## Cd4SnSiO8 (P2/m)
SevenNet-0 (machine-learned potential) results
bulk modulus B: 145 GPa

## ZnSi (Pnma), constrained to the MgSi lattice
GGA-PBEsol results
density of electronic states g(E) within roughly 0.4 eV on either side of the Fermi level: 0.300 states/eV per atom

## HgGeO3 (R-3c)
MACE-MPA-0 (machine-learned potential) results
atomic volume: 11.4 Å³/atom

## Ag4S3O3 (P1), (100) in-plane biaxial strain of +1%
GGA-PBEsol results
strain-induced change in total energy: 0.780 meV/atom
⟨σ∥⟩ (tension positive): 0.774 GPa

## Cd2SrAs2O8 (R-3)
r2SCAN+D3(BJ) results
maximum zone-centre phonon frequency ω_max of the modelled cell: 878.0 cm-1

## Ru2Si3 (P63/mmc)
HSE06 results
atomic volume: 14.5 Å³/atom
experiment: Ru2Si3 (P-4c2): volume 13.47 Å³/atom (diffraction)

## LaMg3 (Pm-3m)
r²SCAN results
atomic volume: 28.2 Å³/atom
experiment: LaMg3 (Fm-3m): volume 26.29 Å³/atom (diffraction)

## ordered Hf0.25Zr0.25Ti0.5Si (Pm)
HSE06 results
density of electronic states g(E) within roughly 0.2 eV on either side of the Fermi level: 0.162 states/eV per atom